First-principles data

Q: What does PBE+U give for monoclinic Li$_2$MnO$_3$?
A: The volume is 8.6 Å³ per atom.
In experiments on it, the volume is 8.32 Å³/atom (diffraction).